Computed values

compound, space group, method, remark, result, measured
Ti4Mn2Al, R-3m, DFT-r2SCAN, the magnetic order is undecided, maximum local magnetic moment 3.55 μ_B; magnetisation μ0M 0.00 T; abs(P(EF)) 0.00 %; min(E_non-FM) − EFM -3 meV per magnetic atom, -
FeTe, I4̄m2, r²SCAN+rVV10, the magnetic order is undecided, maximum local magnetic moment 3.24 μ_B; magnetisation μ0M 0.00 T, "FeTe (P4/nmm): ordered moment 2 μB (for Fe, approximate, slightly off-stoichiometric)"
Cu₂O₃, R3̄c, r²SCAN+rVV10, -, maximum local magnetic moment 0.83 μ_B; magnetisation μ0M 0.00 T; min(E_non-FM) − EFM -136.8 meV per magnetic atom, -
TiNb2Al, P42/mmc, DFT-r2SCAN, -, maximum local magnetic moment 0.35 μ_B; magnetisation μ0M 0.00 T; abs(P(EF)) 0.00 %; min(E_non-FM) − EFM -4 meV per magnetic atom, -
BaLaGaReO₆, P4̄3m, DFT-HSE06, -, maximum local magnetic moment 1.34 μ_B; magnetisation μ0M 0.14 T, -
TaFeSi, Pnma, DFT-r2SCAN, -, maximum local magnetic moment 2.17 μ_B; magnetisation μ0M 0.00 T; abs(P(EF)) 0.00 %; min(E_non-FM) − EFM -80 meV per magnetic atom, -
Th₂W₂O₇, Fd3̄m, r²SCAN+U, -, maximum local magnetic moment 1.55 μ_B; magnetisation μ0M 0.00 T; min(E_non-FM) − EFM -43 meV per magnetic atom, -
Cu₁₃CrGe₃S₁₆ colusite, -, DFT-r2SCAN, the magnetic order is undecided, maximum local magnetic moment 1.09 μ_B; magnetisation μ0M 0.01 T; abs(P(EF)) 7 %; min(E_non-FM) − EFM 2 meV per magnetic atom, -
PbMnO(BO₃), Pnma, r²SCAN+U+rVV10, -, maximum local magnetic moment 3.31 μ_B; magnetisation μ0M 0.55 T; min(E_non-FM) − EFM 3.3 meV per magnetic atom, -
NiAl₂O₃(O₂), C2/c, r²SCAN+U, -, maximum local magnetic moment 1.68 μ_B; magnetisation μ0M 0.00 T; min(E_non-FM) − EFM -10 meV per magnetic atom, -
VWCu₂, P2₁/m, DFT-r2SCAN, the magnetic order is undecided, maximum local magnetic moment 0.88 μ_B; magnetisation μ0M 0.04 T; abs(P(EF)) 3 %, -
Mn₂FeReO₆, R3, r²SCAN+U, -, maximum local magnetic moment 4.08 μ_B; magnetisation μ0M 0.00 T; min(E_non-FM) − EFM -39 meV per magnetic atom, "Mn2FeReO6 (P21/c): ordered moment 4.86 μB (for Fe, 1.5 K, neutron powder diffraction), saturation moment per atom 0.5 μB (magnetisation)"
Cu₂Ru₂O₅, Pmmn, DFT-r2SCAN, -, maximum local magnetic moment 0.82 μ_B; magnetisation μ0M 0.00 T; min(E_non-FM) − EFM -63 meV per magnetic atom, -
MnCr₅N₃, Cm, DFT-PBEsol, -, maximum local magnetic moment 1.33 μ_B; magnetisation μ0M 0.14 T; abs(P(EF)) 6 %; min(E_non-FM) − EFM 10 meV per magnetic atom, -
SrLa3Ni2N4, Amm2, DFT-PBEsol, -, maximum local magnetic moment 0.33 μ_B; magnetisation μ0M 0.00 T; abs(P(EF)) 0.00 %; min(E_non-FM) − EFM -7 meV per magnetic atom, -
TiRuTeO₇, P2₁/c, r²SCAN+rVV10, -, maximum local magnetic moment 0.91 μ_B; magnetisation μ0M 0.00 T; min(E_non-FM) − EFM -105 meV per magnetic atom, -
FeReF7, Fmmm, r²SCAN+U+rVV10, -, maximum local magnetic moment 4.01 μ_B; magnetisation μ0M 0.00 T; min(E_non-FM) − EFM -73 meV per magnetic atom, -
Li₂FeMoO₄, I4̄m2, r²SCAN+U, -, maximum local magnetic moment 3.92 μ_B; magnetisation μ0M 0.00 T; min(E_non-FM) − EFM -192 meV per magnetic atom, -
Ba₃YN₃, P1, DFT-r2SCAN, the magnetic order is undecided, maximum local magnetic moment 0.25 μ_B; magnetisation μ0M 0.01 T; abs(P(EF)) 6 %; min(E_non-FM) − EFM -4 meV per magnetic atom, -
FeAgAl₂, P4/nmm, DFT-r2SCAN, -, maximum local magnetic moment 1.08 μ_B; magnetisation μ0M 0.00 T; abs(P(EF)) 0.00 %; min(E_non-FM) − EFM -16 meV per magnetic atom, -
Lu₂NiO₃(O₂), C2/m, r²SCAN+U, -, maximum local magnetic moment 1.65 μ_B; magnetisation μ0M 0.00 T; min(E_non-FM) − EFM -25 meV per magnetic atom, -
FeCo3, P-6m2, DFT-r2SCAN, -, maximum local magnetic moment 2.82 μ_B; magnetisation μ0M 2.13 T; abs(P(EF)) 70 %; min(E_non-FM) − EFM 118 meV per magnetic atom, -
Co3Cu5, R-3m, DFT-r2SCAN, the magnetic order is undecided, maximum local magnetic moment 1.93 μ_B; magnetisation μ0M 0.70 T; abs(P(EF)) 46 %; min(E_non-FM) − EFM 2 meV per magnetic atom, -
Nb₃W₃Mn₇, R3m, DFT-r2SCAN, -, maximum local magnetic moment 2.93 μ_B; magnetisation μ0M 0.00 T; abs(P(EF)) 0.00 %, -
Co₄Mn₄Si₇PN₁₆, P4̄, DFT-r2SCAN, -, maximum local magnetic moment 3.80 μ_B; magnetisation μ0M 0.32 T; abs(P(EF)) 100 %; min(E_non-FM) − EFM -216 meV per magnetic atom, -
SrMo2O5, P3m1, DFT-r2SCAN, -, maximum local magnetic moment 0.92 μ_B; magnetisation μ0M 0.00 T; abs(P(EF)) 0.00 %; min(E_non-FM) − EFM -58 meV per magnetic atom, -
NbCoPd₄, Amm2, DFT-r2SCAN, -, maximum local magnetic moment 2.00 μ_B; magnetisation μ0M 0.00 T; abs(P(EF)) 0.00 %; min(E_non-FM) − EFM -7 meV per magnetic atom, -
Fe₅Rh₈Si₃, Pm3̄m, DFT-r2SCAN, the magnetic order is undecided, maximum local magnetic moment 3.35 μ_B; magnetisation μ0M 1.19 T; abs(P(EF)) 54 %, -
Ca₂YFe₆P₆, I4/mmm, DFT-r2SCAN, -, maximum local magnetic moment 1.29 μ_B; magnetisation μ0M 0.00 T; abs(P(EF)) 0.00 %; min(E_non-FM) − EFM -15.4 meV per magnetic atom, -
LaMnBi, P2₁/m, r²SCAN+rVV10, -, maximum local magnetic moment 4.05 μ_B; magnetisation μ0M 0.00 T; abs(P(EF)) 0.00 %; min(E_non-FM) − EFM -20.5 meV per magnetic atom, -
Sc3MgSi, I4/mmm, DFT-r2SCAN, the magnetic order is undecided, maximum local magnetic moment 0.17 μ_B; magnetisation μ0M 0.09 T; abs(P(EF)) 15 %, -
MnFeN, Pmn2₁, DFT-r2SCAN, -, maximum local magnetic moment 3.05 μ_B; magnetisation μ0M 0.00 T; abs(P(EF)) 0.00 %; min(E_non-FM) − EFM -147 meV per magnetic atom, -